GeS2 in P42/nmc by LDA => computed width of the largest electronic gap close to E_F 0.984 eV, computed HOMO-LUMO energy gap ΔE_HL 0.984 eV [experiment: GeS2 (phase not stated): band gap 3.4 eV]
Cu2MgSiS4 in Pmn2_1, orthorhombic, antimony substitutional on magnesium (SbMg), site fraction 1/4 by HSE06 => computed width of the largest electronic gap close to E_F 1.200 eV, computed HOMO-LUMO energy gap ΔE_HL 1.200 eV, total magnetization of the cell 1 Bohr magnetons, maximum local spin moment 0.342 Bohr magnetons [experiment: undoped Cu2MgSiS4 (Pmn21): band gap 3.2 eV (powder, UV/Vis/NIR diffuse reflectance)]
Y4Ba3O9 in R3, rhombohedral, lanthanum substitutional on barium (LaBa) (site 3 of 3), 16.7% La doping by revM06 => computed width of the largest electronic gap close to E_F 4.317 eV, computed HOMO-LUMO energy gap ΔE_HL 2.097 eV, total magnetization of the cell 1 Bohr magnetons, maximum local spin moment 0.070 Bohr magnetons [experiment: undoped Y4Ba3O9 (R3): band gap 5.59 eV (powder, diffuse reflectance)]
TlKRb2Br4 in P2/m, monoclinic by HSE06 => computed width of the largest electronic gap close to E_F 4.723 eV, computed HOMO-LUMO energy gap ΔE_HL 4.723 eV
Na3Sr3P2Sb in P31m by HSE06 => computed width of the largest electronic gap close to E_F 1.524 eV, computed HOMO-LUMO energy gap ΔE_HL 1.524 eV
ScYGe2O7 in C2, monoclinic, neutral vacancy on the oxygen sublattice (VO) (site 3 of 4), 33-atom supercell by PBEsol => computed width of the largest electronic gap close to E_F 3.182 eV, computed HOMO-LUMO energy gap ΔE_HL 3.182 eV
CdBa2PoO6 in Fm-3m, cubic by revM06 (remark: doubtful) => computed width of the largest electronic gap close to E_F 2.645 eV
Ge5Si3 in Pm, monoclinic by HSEsol => computed width of the largest electronic gap close to E_F 0.763 eV, computed HOMO-LUMO energy gap ΔE_HL 0.763 eV